First-principles data

Compound, Symmetry, System, Method, Remark, Result, experiment
Al₄Ce, I4/mmm, -, RPBE, doubtful, DOS near EF (about ±0.2 eV) 1.580 states/eV per atom; DOS spin polarization near EF 58.25 %, -
Al₃In₂Sc₂N₇, R3m, -3% biaxial strain in the (0001) plane, r2SCAN, -, lattice parameter a 2.992 angstrom; length of lattice vector c 53.78 angstrom; ρ 5.958 g/cc; average nearest-neighbor distance ⟨dNN⟩ 2.119 angstrom; smallest first-neighbour distance of nitrogen 2.050 angstrom; longest center-to-vertex distance in the N coordination polyhedron 2.267 angstrom, -
Ti₂BaO₅, C2/m, -3% biaxial strain in the (001) plane, SevenNet-0 (machine-learned potential), -, mean atomic volume 13.0 Å3/atom, unstrained Ti2BaO5 (C2/m): volume = 12.68 Å³/atom (diffraction)
VTi2ZrN4, P2/m, "+2% biaxial strain in the (010) plane, other dimensions held", PBEsol, -, magnetic moment per atom 0.09 Bohr magnetons per atom, -